Simulation summary

BN (Fmm2), +2.4% uniaxial strain along [100], other dimensions held
functional: GW (G0W0 from PBE)
theoretical lowest direct bandgap: 6.113 eV
experimental value: BN (hexagonal (layered), P63/mmc): smallest direct gap 6.42 eV (film, 300 K, photocurrent excitation spectroscopy)

PtFe₆Mn (P4/mmm)
functional: DFT-PBEsol
net spin moment: 2.15 μB per atom

tungsten triselenide (P4/ncc)
functional: revTPSS
theoretical lowest direct bandgap: 0.574 eV

CdLi₂GeO₄ (C2/m)
functional: PBE+D3(BJ)
heat of formation: -1.69 eV atom⁻¹

CoFe₂MnB₂ (Cmm2)
functional: SevenNet-l3i5 (machine-learned potential)
Hill-averaged shear modulus GH: 102.2 GPa
Hill-averaged Young's modulus: 269.3 GPa
ν_VRH: 0.318
longitudinal wave speed cL in a polycrystal: 7.060 km/s
vt (polycrystal): 3.645 km/s
Debye characteristic temperature from elastic data: 586.4 K

Si4GeC3 (P-43m)
functional: DFT (r2SCAN)
volume: 12.7 Å³/atom

CaH₂O₂, sheet, isotropic in-plane strain of +1.5%
functional: DFT-PBE
thickness t measured between outermost atomic centres: 4.180 Å
distance from oxygen to the closest atom in its first coordination shell: 0.970 Å
longest O bond length in the first coordination shell: 0.970 Å

HfSeTe, sheet
functional: DFT (LDA)
theoretical band gap: 0.24 eV

brookite (titanium dioxide)
functional: DFT-PBE
hole effective mass mh* harmonically averaged over directions: 1.491 m_e
experimental value: TiO2 (anatase, I41/amd): hole mass 0.8 m_e (298 K)

GeSi₅N₈ (R-3m), biaxially strained by -3% in the (0001) plane, cell otherwise fixed
functional: RPBE
theoretical lowest direct bandgap: 2.831 eV

Ga₄InP₂Sb₃ (R3m), -0.75% biaxial strain parallel to (0001)
functional: PET-OMat-S (machine-learned potential)
total energy per atom referenced to zero strain: 1.078 meV atom⁻¹
direction-averaged in-plane stress σip (positive for tension): -0.873 GPa

Ca₂RbCsCl₆ (P4/mmm)
functional: DFT-PBEsol
density: 2.791 g cm⁻³
nearest-neighbor distance averaged over all atoms: 2.886 Å
unit-cell edge length a: 5.338 Å
lattice constant c: 10.68 Å
average of the 6 shortest interatomic distances from the Ca site: 2.669 Å